Calculated properties

At the HSE06 level, Pt7Al (Fm-3m) (+3% uniaxial strain along [111], other dimensions held) shows a theoretical energy gap of 0.00 eV.
At the r2SCAN+rVV10 level, K2LiMnH6 (P-3m1) shows a ΔHf of -0.31 eV per atom.
At the rVV10 level, AsSeF (P2_1) shows a lowest q = 0 optical phonon frequency ν_opt (minus sign if imaginary) of 64.00 cm-1.
At the MS-PBEl level, NbCo5 (Cmmm) (spins alternating (100) planes) shows a DOS near EF (about ±0.4 eV) of 1.064 states/eV per atom and a largest local spin magnetic moment μ_spin of 1.050 μ_B.
At the PBEsol level, Mg5RhAg (P4/mmm) shows a ΔHf of -0.19 eV per atom.
According to r2SCAN, Ti3NbFe (C2/m) (at 6 gigapascals) has a theoretical energy gap of 0.00 eV.
Measurements on Ag3PS4 (Pmn21) find an optical gap of 2.43 eV (at room temperature, by diffuse reflectance). According to B3LYP, Ag3PS4 (Pmn2_1) has a theoretical energy gap of 2.59 eV.
According to SevenNet-0 (machine-learned potential), Ca2AlNbO6 (C2/m) (remark: without LO-TO splitting) has an ω_max(Γ) of 816 cm-1.
At the PET-OMAD-S (machine-learned potential) level, Sn4S6SeTe (P3m1) (remark: doubtful: it includes the strain energy of another functional's geometry) shows a ΔHf of -0.36 eV per atom.
At the r2SCAN-L level, MnIn2SnO6 (R3) (under biaxial strain of -1.5% in the (10-10) plane) shows a net magnetization of 0.50 Bohr magnetons per atom.
According to GFN1-xTB (tight binding), ordered AlAs0.8Sb0.2 (Imm2) (under biaxial strain of +2.4% in the (001) plane) has a total energy per atom referenced to zero strain of 5.275 meV/atom and an average in-plane normal stress (+ tensile, − compressive) of 1.487 GPa.
According to LDA, VPtAl (P6_3/mmc) (remark: doubtful: it includes the strain energy of another functional's geometry) has a ΔHf of -0.55 eV per atom.
According to HSE06, MgZn2O3 (P-3m1) (-0.8% biaxial strain in the (0001) plane) has a lattice strain Δd/d0 of the (0001) planes of 0.504 %.
According to BLYP+D3, InAl4AsSb4 (I-4) (at 1 gigapascals) has an average volume per atom of 29.7 Å^3/atom.
At the r2SCAN+D3(BJ) level, GaAlS3 (Cmc2_1) shows a theoretical minimum direct band gap of 3.049 eV.
At the rev-vdW-DF2 level, AuCN (R3m) shows a theoretical minimum direct band gap of 3.079 eV.
According to r2SCAN+D3(BJ), C4N5S3 (P-1) (at 6 GPa) has a longest S–X distance (X = first-shell neighbor) of 1.713 Å and a volumetric change of -17.00 %.
At the TM level, NbW2Mo8 (C2/m) (under biaxial strain of -2.4% in the (010) plane) shows a theoretical energy gap of 0.00 eV.
According to LDA, ordered BaS0.2Se0.8 (Immm) (remark: doubtful: it includes the strain energy of another functional's geometry) has a ΔHf of -2.08 eV per atom.
According to PET-OMat-S+D3(BJ) (machine-learned potential), MgAgGaSe3 (Cm) (remark: without LO-TO splitting) has an ω_max(Γ) of 305 cm-1.
According to SCAN, LaIrSbO6 (P312) (remark: doubtful: it includes the strain energy of another functional's geometry) has a ΔHf of -2.02 eV per atom.
At the SCAN+rVV10 level, Cs4KCuO2Te (P4/mmm) shows a CBM effective mass of 0.49 m_0.
At the LDA level, C7H8S (P2_1) (at 2 gigapascals) shows a theoretical minimum direct band gap of 3.325 eV.
According to r2SCAN, Cr3NbHf2N6 (P3m1) (at 5 gigapascals) has a DOS near EF (about ±0.4 eV) of 0.234 states/eV per atom, a spin polarization P close to the Fermi level of -21.55 % and a largest local spin magnetic moment μ_spin of 2.486 μ_B.